Simulation summary

Formula  Symmetry  System  Method  Remark  Result
MnSn  P6/mmm  -  r2SCAN meta-GGA  -  enthalpy of formation -0.04 eV atom⁻¹
potassium platinum carbide K2PtC2  P-3m1  -  HSE06 hybrid DFT  -  theoretical minimum direct band gap 1.66 eV
magnesium cadmium zinc selenide MgCdZn2Se4  I-4  -  HSE06 hybrid DFT  -  theoretical band gap E_g 2.47 eV
NdCo2Al intermetallic  C2/m  -  r2SCAN meta-GGA  -  cell volume per atom 17.0 Å3/atom
lithium silver arsenide Li2AgAs  Cmcm  -  r2SCAN+rVV10  -  enthalpy of formation -0.51 eV atom⁻¹
bismuth copper sulfide BiCuS  P1  -  HSE06 with spin-orbit coupling  -  HSE06 band gap reduction due to spin-orbit coupling 0.13 eV
NiPt2Be3 intermetallic  P-3m1  (01-11) surface  r2SCAN meta-GGA  -  vacuum work function 4.51 eV
Tl2GeO3  P21/c  -  HISS  -  theoretical electronic band gap at the HISS level 3.67 eV; theoretical excess of the smallest direct bandgap over the fundamental bandgap at the HISS level 0.23 eV
NaS3SiSr3  I-43m  -  r2SCAN meta-GGA  -  G 25 GPa; Young's modulus of elasticity 62 GPa
AlGeLaO6Sr  R3  -  SCAN  -  cell volume per atom 10.9 Å3/atom
AlFO4Sr3  I4/mcm  -  a hybrid's calculation of manganese's light (HSE06 ΔSCF on r2SCAN+U's structure, scaled to measurement)  -  Mn²⁺ emission energy 1.83 eV
Cs4O9Pt3Te2  P31m  -  r2SCAN+rVV10  -  cell volume per atom 19.7 Å3/atom
OsSi4P4  P1  (001) surface  r2SCAN meta-GGA  may be polar  surface formation energy 1.57 J/m²
Ag2Al2SeTe3  C2  -  r2SCAN+rVV10  -  cell volume per atom 28.7 Å3/atom
hafnium zirconium selenide Hf2ZrSe6  P-3m1  -  r2SCAN+D4  -  crystallographic density D_x 6.59 g/cm³; decomposition energy (negative if stable) 1 meV/atom
ReOs3Ir3 intermetallic  Pbcm  -  r2SCAN meta-GGA  -  G 228 GPa; Young's modulus of elasticity 576 GPa